Computed values

[PBE] pre-perovskite PbTiO₃ [I4/m], -1.5% (110) biaxial strain: lattice parameter c = 3.737 Å, calculated density = 6.704 g/cc, average nearest-neighbor distance = 1.924 Å, shortest Ti–X distance (X in the first shell) = 1.772 Å, largest Ti–ligand distance in the first coordination shell = 1.943 Å, strain component in the direction normal to (110) = 1.231 %; vs lab value: unstrained PbTiO3 (I4/m): a = 12.385, c = 3.82 Å (293 K, synchrotron powder diffraction); unstrained PbTiO3 (perovskite, P4mm): density = 8.014 g/cm³ (from unit-cell volume)
[WC] orthorhombic LaInO₃ [Pnma]: calculated lowest direct band-gap energy E_dir = 2.630 eV
[PBE] GaTaCGe [P3m1], +1% biaxial strain in the (0001) plane: average volume per atom = 17.7 Å³ per atom
[PBEsol] ScGaAl2N4 [P-42m], -1.6% biaxial strain in the (001) plane: calculated lowest direct band-gap energy E_dir = 3.459 eV
[r2SCAN] SiGe [I4̄m2]: calculated energy gap = 0.68 eV; vs lab value: Si0.5Ge0.5 (alloy, amorphous): optical gap = 1.43 eV (film, hydrogenated a-Si,Ge:H, about 50 at.% Ge, magnetron sputtered, Tauc plot)
[PBE] zinc-blende GaP [F4̄3m]: low-frequency dielectric constant = 12.9; vs lab value: static permittivity = 11.1 (zincblende, 300 K)
[LDA (VWN)] WNb₃S₈ [P6̄m2], -1% (0001) biaxial strain (remark: doubtful): N(E) within ~0.4 eV of E_F = 0.516 states/eV per atom
[PBEsol] GaAl₃N₄ [P4̄m2], -1.2% (110) biaxial strain (remark: without LO-TO splitting): top zone-centre optical mode = 818 cm^-1
[PBE+D3(BJ)] In₃GaSe₃S [P3m1]: unit-cell edge length a = 3.917 Å, lattice parameter c = 16.41 Å, calculated density = 5.204 g/cc, average nearest-neighbor distance = 2.582 Å, shortest S–X distance (X in the first shell) = 2.541 Å, largest S–ligand distance in the first coordination shell = 2.541 Å
[PBE+D3(BJ)] ReAsF [P6̄m2], P = 0.5 GPa: N(E) within ~0.2 eV of E_F = 0.690 states/eV per atom
[HSE06] Li₃CaMnN₃ [R3̄]: calculated energy gap = 2.71 eV; vs lab value: band gap = 1.19 eV (powder, diffuse reflectance)
[PBEsol] Li₂TaNbO₆ [R3], ε_[0001] = -2%, uniaxial: unit-cell edge length a = 5.168 Å, lattice parameter c = 13.52 Å, calculated density = 6.114 g/cc, average nearest-neighbor distance = 1.933 Å, shortest Li–X distance (X in the first shell) = 2.034 Å, largest Li–ligand distance in the first coordination shell = 2.275 Å
[WC] ZrW₂TiSi₄ [Pm], strained +1.5% in shear between [010] and [001]: calculated energy gap = 0.00 eV
[PBE+D3(BJ)] W₂SeTe₃ [P3m1], P = 1.5 GPa: average volume per atom = 22.5 Å³ per atom
[PBEsol] Ge₂SiC [P4̄m2], +1% (001) biaxial strain: unit-cell edge length a = 3.600 Å, lattice parameter c = 5.126 Å, calculated density = 4.633 g/cc, average nearest-neighbor distance = 2.156 Å, shortest Si–X distance (X in the first shell) = 2.335 Å, largest Si–ligand distance in the first coordination shell = 2.335 Å
[PET-MAD-S 1.6 (machine-learned potential)] K₆SiTe [Pmmm]: lowest zone-center optical phonon frequency (negative if imaginary) = -42.95 cm^-1
[MACE-MPA-0+D3(BJ) (machine-learned potential)] cuprite (Cu₂O), ε_[001] = +0.75%, uniaxial: average volume per atom = 12.8 Å³ per atom; vs lab value: unstrained Cu2O (Pn-3m): volume = 12.97 Å³/atom (diffraction)
[SCAN] Y₂ScInN₄ [R3m] (remark: doubtful: it includes the strain energy of another functional's geometry): formation enthalpy = -1.52 eV atom⁻¹
[AM05] InBiS₂ [P6̄m2], P = 3 GPa: average volume per atom = 25.9 Å³ per atom
[CHGNet 0.3.0 (machine-learned potential)] W [Im3̄m]: average volume per atom = 16.2 Å³ per atom; vs lab value: volume = 15.85 Å³/atom (diffraction)
[r2SCAN+rVV10] HfRuMoN₃ [I4mm]: N(E) within ~0.2 eV of E_F = 0.693 states/eV per atom
[PBEsol] Zn₂SSe [P3m1], -1% (0001) biaxial strain: calculated lowest direct band-gap energy E_dir = 1.292 eV
[LDA] MgGe2O3 [P4mm]: average volume per atom = 13.9 Å³ per atom
[PBEsol] CoNi₃Ge₄ [Pm]: N(E) within ~0.2 eV of E_F = 0.333 states/eV per atom
[PET-OMAD-S (machine-learned potential)] RbScH₄ [I4̄m2]: average volume per atom = 15.7 Å³ per atom
[r2SCAN] Zn₂Al₅ [C2/m], +3% (001) biaxial strain: unit-cell edge length a = 9.597 Å, unit-cell parameter b = 2.929 Å, lattice parameter c = 8.148 Å, calculated density = 3.877 g/cc, average nearest-neighbor distance = 2.756 Å, shortest Al–X distance (X in the first shell) = 2.764 Å
[PBE] Ga₂NAs [P3m1], ε_[112̄0] = +1%, uniaxial: unit-cell edge length a = 3.629 Å, lattice parameter c = 6.087 Å, calculated density = 5.426 g/cc, average nearest-neighbor distance = 2.116 Å, shortest As–X distance (X in the first shell) = 2.373 Å, largest As–ligand distance in the first coordination shell = 2.498 Å
[PBE] ZrTi₃NbN₅ [I4mm], -3% (001) biaxial strain: unit-cell edge length a = 3.000 Å, lattice parameter c = 22.11 Å, calculated density = 6.639 g/cc, average nearest-neighbor distance = 2.104 Å, shortest Ti–X distance (X in the first shell) = 2.052 Å, largest Ti–ligand distance in the first coordination shell = 2.248 Å
[PBE] La₂LuAlO₆ [R3̄], -2.25% (0001) biaxial strain (remark: doubtful): E(ε) − E(0) = 13.53 meV atom⁻¹
[PBEsol] La₂FeScO₆ [P4/mmm]: calculated energy gap = 0.00 eV
[revTPSS] GaAs [P6₃/mmc]: calculated energy gap = 0.00 eV; vs lab value: GaAs (zincblende, F-43m): band gap = 1.4 eV
[PBE] SnPbGe2 [Pmm2], +4.5% shear strain between [010] and [100]: calculated energy gap = 0.00 eV